Simulation summary

Formula & Symmetry & Method & Result & measured \\
\hline
Co$_{4}$Si & P$\bar{3}$m1 & r²SCAN & largest atomic moment 2.01 μB; magnetisation 1.19 T; size of the spin polarisation at Fermi level 27 %; lead of parallel spins over the best other order 69 meV per magnetic atom & - \\
Fe2SiSe4 & P-42m & r²SCAN & largest atomic moment 3.22 μB; magnetisation 0.00 T; lead of parallel spins over the best other order -169.7 meV per magnetic atom & Fe2SiSe4 (olivine-type orthorhombic, Pnma): ordered moment 4.04 μB (for Fe, 80 K, powder neutron diffraction) \\